| Crystal | Space group | System | Functional | Remark | Result | experiment |
|---|---|---|---|---|---|---|
| Ti3PdPt2Si3 | P3m1 | - | MACE-MPA-0 (machine-learned potential) | - | modulus of rigidity (Hill average) 29.58 GPa; Young's modulus (Voigt–Reuss–Hill average) 82.15 GPa; second-order elastic constant C11 169.9 GPa; second-order elastic constant C12 104.2 GPa; second-order elastic constant C13 99.96 GPa; second-order elastic constant C33 158.6 GPa | - |
| HfNb2Pd15Si3 | Cmmm | -1.6% uniaxial strain parallel to [010] | BEEF-vdW | - | N(E) within ~0.4 eV of EF 0.635 states/eV per atom | - |
| In3S4 | C2/m | - | r²SCAN+D4 | - | volume 22.8 Å³/atom | In3S4 (Fd-3m): volume = 22.02 Å³/atom (diffraction) |
| LiIn5S4Se4 | P-42m | +1% uniaxial strain parallel to [110] | hybrid DFT (HSE06) | - | calculated band gap 2.10 eV | - |
| Mg2VO3 | Immm | - | DFT (r2SCAN) | - | highest spin moment of any atom 2.520 Bohr magnetons | - |
| Y2Pt3Pd3 | Pmmm | +3% biaxial (001) strain at constant perpendicular cell length | DFT (r2SCAN) | - | N(E) within ~0.2 eV of EF 0.663 states/eV per atom; strain energy 30.39 meV/atom; average of the two in-plane principal stresses (tension taken as positive) 8.671 GPa | - |
| Ti2Ir6B | Fm-3m | - | TPSS | doubtful: it includes the strain energy of another functional's geometry | enthalpy of formation -0.70 eV atom⁻¹ | - |
| PtS2Cl6 | P-1 | - | r²SCAN+D3(BJ) | doubtful | CBM effective mass 0.83 mₑ | - |
| ordered Hf1.5Zr0.5C | C2/m | - | AM05 | - | N(E) within ~0.4 eV of EF 0.539 states/eV per atom | - |
| C2H7N3O2 | P-1 | under 4 GPa | r²SCAN+D4 | doubtful | hole effective mass (harmonic mean over directions) 2.677 mₑ | - |
| C4H3Cl2NS | P2_1/c | under 1.5 GPa | DFT (LDA) | - | hole effective mass (harmonic mean over directions) 1.993 mₑ | - |
| Ta2O5 | C2/m | under 12 GPa | TPSS | - | volume 13.0 Å³/atom | Ta2O5 (Pmmm) at ambient pressure: volume = 12.73 Å³/atom (diffraction) |